With PBEsol, we obtain for NbRu3Al2 in Cmmm a volume of 14.0 Å³/atom.
With revPBE, we obtain for BaSn in Cmcm an E_form of -0.78 eV per atom.
Calculations on Nb2VN3 in Immm (at 4.5 GPa) with PBEsol yield a net magnetic moment μ of 0.14 μB per atom.
Calculations on wurtzite AlN in P63mc with r²SCAN yield a bulk modulus of 212 GPa. As measured, AlN (P63mc) has a bulk modulus of 210 GPa (wurtzite, 300 K, adiabatic, derived from single-crystal stiffnesses).
Calculations on Cu2BiS3 in P21/c with PBEsol yield an a-axis lattice constant of 6.814 angstrom, a lattice parameter b of 6.572 angstrom, a c-axis lattice parameter of 12.81 angstrom, a crystallographic density D_x of 5.727 g/cm³, a mean nearest-neighbor separation of 2.256 angstrom and a β (conventional cell) of 119.1 deg.
With SevenNet-l3i5 (machine-learned potential), we obtain for Cu4InGa3O8 in P-3m1 (-2% biaxial strain in the (10-10) plane) a volume of 11.8 Å³/atom.
Calculations on AgCuAl2S4 in I-4 with PBE+D3 yield an E_form of -0.91 eV per atom.
With PBE+D3(BJ), we obtain for InVP2Br2 in P-6m2 (on the lattice of InVP2I2) a mean nearest-neighbor separation of 2.615 angstrom and an average nearest-neighbor distance at the 3-coordinate Br site of 2.941 angstrom.
Calculations on LaN in P63mc (on the lattice of AcN) with r²SCAN yield a bulk modulus of 54 GPa. Experiment gives LaN (rocksalt (B1), Fm-3m) a bulk modulus of 135 GPa (powder, 300 K, high-pressure XRD).
With rev-vdW-DF2, we obtain for AlB2N3 in C2/m a computed band gap E_g of 2.87 eV.
With PBE, we obtain for Zn3InGaO6 in R3m (+1% uniaxial strain along [0001]) a volume of 12.4 Å³/atom.
Calculations on CaMn2SbBi in P3m1 (+1.6% uniaxial strain along [11-20]) with PBEsol yield a maximum atom-resolved spin moment of 3.802 μB.